Calculated properties

According to r2SCAN meta-GGA, Ba2Ge [Pnma] has a mean atomic volume of 39.0 Å³/atom. When it is measured, the volume is 38.42 Å³/atom (diffraction).
At the r2SCAN meta-GGA level, tetragonal ReRuO₄ [P-42₁m, #113] shows a mean atomic volume of 10.7 Å³/atom.
At the r2SCAN meta-GGA level, trigonal Zn₅Ta₃Ba [P-3m1, #164] shows a mean atomic volume of 20.8 Å³/atom.
According to r2SCAN meta-GGA, tetragonal Mn₄NaN₄ [I4/m, #87] has a mean atomic volume of 10.8 Å³/atom.